{"compound": "rhombohedral Ba2BiO6Ta", "system": "at 2 GPa", "method": "GW (G0W0 from PBEsol)", "optical absorption threshold at 10 per micron [eV]": 4.130, "power reflection coefficient at 589 nm [%]": 15.04, "refractive index at 589 nm": 2.267, "imaginary part of the refractive index at 589 nm": 0.000, "refractive index at 193 nm": 2.662, "imaginary part of the refractive index at 193 nm": 1.424}
{"compound": "AlGa2O6Sc", "space_group": "C2/m, monoclinic", "method": "vdW-DF2", "conduction-band effective mass [m_e]": 0.34}
{"compound": "Y3Sc2Ga2N7", "space_group": "I4/mmm", "method": "r²SCAN", "mean atomic volume [Å^3/atom]": 13}
{"compound": "TaNbC2", "space_group": "C2/m", "method": "PET-OMAD-S (machine-learned potential)", "heat of formation [eV atom⁻¹]": -0.4}
{"compound": "Cl2Li5PS4", "space_group": "Amm2, orthorhombic", "method": "GGA-PBEsol", "calculated lowest direct bandgap [eV]": 2.714}
{"compound": "Pb2S4SnZn", "space_group": "Pm, monoclinic", "method": "GGA-PBEsol", "conduction-band effective mass [m_e]": 0.49}
{"compound": "AsNi5Ti", "space_group": "P4/mmm, tetragonal", "method": "HSE", "remark": "doubtful: it includes the strain energy of another functional's geometry", "heat of formation [eV atom⁻¹]": -0.4}
{"compound": "wolframite-type InNbO4", "system": "biaxially strained by +2% in the (001) plane, cell otherwise fixed", "method": "HSE", "remark": "doubtful: two programs disagree under PBEsol", "ΔE vs. the undeformed cell [meV per atom]": 10.72}
{"compound": "AlIr4Mn2Tl", "space_group": "P4/mmm, tetragonal", "method": "r²SCAN", "remark": "not the ground state", "B_0 [GPa]": 205}
{"compound": "HfSeTe3V", "space_group": "Pm, monoclinic", "system": "keeping the HfNbSeTe3 lattice", "method": "rVV10", "B_0 [GPa]": 28}
{"compound": "CoSi2WZr", "space_group": "I-4m2, tetragonal", "method": "PBEsol+SOC", "near-Fermi-level density of states (DOS, window half-width ≈ 0.2 eV) [states/eV per atom]": 0.880, "largest single-site spin moment (m_max) [μB]": 0.829, "maximum absolute local orbital moment [μB]": 0.032}
{"compound": "As2Nb", "space_group": "C2/m, monoclinic", "system": "initialized in the C2 phase", "method": "B3PW91", "remark": "doubtful", "calculated band-gap energy [eV]": 0.5, "expt.": "band gap 0 eV (a metal, no gap)"}
{"compound": "GaMgZn2", "space_group": "Pmma, orthorhombic", "method": "optB88-vdW", "remark": "doubtful: it includes the strain energy of another functional's geometry", "heat of formation [eV atom⁻¹]": 0.0}
{"compound": "CH3N3O2Se", "space_group": "P-1, triclinic", "system": "at 4 GPa", "method": "rVV10", "min. optical phonon freq. at Γ (imag. as negative) [cm-1]": 54.70}
{"compound": "Ca3LaRh4Sn8", "space_group": "Cm, monoclinic", "system": "at 3 GPa", "method": "r²SCAN", "near-Fermi-level density of states (DOS, window half-width ≈ 0.4 eV) [states/eV per atom]": 0.362}
{"compound": "GaInTi2", "space_group": "P4/mmm, tetragonal", "method": "vdW-DF2", "B_0 [GPa]": 87}